Simulation summary

At the SevenNet-l3i5 (machine-learned potential) level, Ti₅Ir₇ (space group P-3m1) shows a lowest optical-branch frequency at the BZ center (negative for an imaginary mode) of -53.28 cm⁻¹.
At the DFT-PBEsol level, zirconium oxide (ZrO₂) (space group P4₂/nmc) (remark: doubtful) shows an orientationally averaged effective hole mass (harmonic average) of 1.556 m_e.
Experimentally, unstrained SnNb2O6 (C2/c) has a volume of 12.87 Å³/atom (diffraction). At the DFT-r2SCAN level, foordite tin niobate (biaxial ε∥ = +3%, (001) plane) shows an atomic volume of 13.5 Å^3/atom.
According to DFT-HSE06, Mn₄SnC₂As (space group P-6m2) (with the lattice vectors of Mn₄GeC₂As) has a theoretical energy band gap of 0.00 eV.